Simulation summary

According to r²SCAN, Sc5SbTe5 (C2/m) has a net spin moment of 0.00 Bohr magnetons per atom.
At the DFT-LDA level, Nb3Te4 (P63/m) shows a net spin moment of 0.00 Bohr magnetons per atom.
At the r2SCAN+U level, PdCr2O6 (P42/mnm) shows a net spin moment of 0.44 Bohr magnetons per atom.
At the r2SCANh level, CdZn2S3 (Cc) shows a net spin moment of 0.00 Bohr magnetons per atom.
According to r²SCAN, AgCrSe2 (R3m) has a net spin moment of 0.00 Bohr magnetons per atom. As measured, AgCrSe2 (R3m) has a saturation moment per atom of 0.7 μB (hexagonal delafossite-type, polar R3m, single crystal, in a saturating field, pulsed-field magnetization).
According to r²SCAN, ZnMnFe4O8 (F-43m) has a net spin moment of 1.07 Bohr magnetons per atom. Measurements on Mn0.5Zn0.5Fe2O4 (alloy, spinel, Fd-3m) find a saturation moment per atom of 1 μB.
According to r2SCAN+rVV10, AlGe2Bi (I-42d) has a net spin moment of 0.00 Bohr magnetons per atom.
At the r²SCAN level, Mg2GeO4 (Pnma) shows a net spin moment of 0.00 Bohr magnetons per atom.
According to r2SCANh, dolomite-type BaTi(BO3)2 (R-3) has a net spin moment of 0.00 Bohr magnetons per atom.
According to r²SCAN, Li4CaGa (Imma) has a net spin moment of 0.00 Bohr magnetons per atom.
According to r2SCAN+rVV10, LiPbP3O9 (P-1) has a net spin moment of 0.00 Bohr magnetons per atom.
At the r2SCAN+rVV10 level, In3Sn10Bi3 (P-62m) shows a net spin moment of 0.00 Bohr magnetons per atom.